Calculated properties

According to HSE06 hybrid DFT, NbInO4 (space group Cmmm, orthorhombic) has a calculated E_gap of 3.67 eV. At the r2SCAN meta-GGA level, W3Ta2Ti (space group Amm2, orthorhombic) shows a lattice parameter a of 3.196 Å, a unit cell dimension b of 4.567 Å, a length of lattice vector c of 13.63 Å, a ρ of 16.05 g/cm3 and a mean nearest-neighbor separation of 2.749 Å. According to GGA-PBEsol, Hf3SnO8 (space group P-43m) (remark: without LO-TO splitting) has an ω_max(Γ) of 709 1/cm. According to BEEF-vdW, CdRb2F2Br2 (space group I4/mmm, tetragonal) has a cell volume per atom of 28.1 A^3/atom. At the HSE06 hybrid DFT level, half-Heusler NiZrGe (space group F-43m, cubic) shows an elastic constant C44 of 92.39 GPa, a Voigt-Reuss-Hill Poisson ratio ν_VRH of 0.252, a longitudinal wave velocity of the polycrystalline aggregate of 6.077 km/s, a transverse wave speed cT in a polycrystalline solid of 3.501 km/s and a Debye temperature derived from elastic moduli of 453.5 K. At the GGA-PBEsol level, Ca2MgH6 (space group P-3m1) shows a compression modulus of 55 GPa. At the optB86b-vdW level, CuPdIrTi (space group F-43m, cubic) shows a DOS near EF (about ±0.2 eV) of 0.332 states/eV per atom and a mean magnitude of the group velocity on the Fermi surface of 3.866 10⁵ m/s. At the GGA-PBEsol level, CeRbS2 (space group R-3m, rhombohedral) (+1.2% uniaxial strain along [1-100]) shows a cell volume per atom of 28.6 A^3/atom. In the lab, unstrained CeRbS2 (R-3m) shows a volume of 29.77 Å³/atom (293 K, diffraction). At the GGA-PBEsol level, WCsBr6 (space group R-3m, rhombohedral) (+4.5% biaxial strain in the (0001) plane, other dimensions held) (remark: without LO-TO splitting) shows an ω_max(Γ) of 225 1/cm. At the vdW-DF2 level, AlGaB2P4 (space group Amm2, orthorhombic) (-1% biaxial strain in the (001) plane) shows a calculated direct band gap of 1.152 eV. At the DFT-LDA level, PbGe2Si5 (space group P3m1) shows a DOS near EF (about ±0.2 eV) of 0.162 states/eV per atom, a modulus of rigidity (Hill average) of 41.31 GPa, an E_Hill of 105.2 GPa, an elastic constant C11 of 133.6 GPa, an elastic constant C12 of 59.60 GPa and an elastic constant C13 of 37.56 GPa. According to rSCAN, AlInAg2Se4 (space group I-4, tetragonal) (remark: doubtful: it includes the strain energy of another functional's geometry) has an enthalpy of formation of -0.64 eV per atom.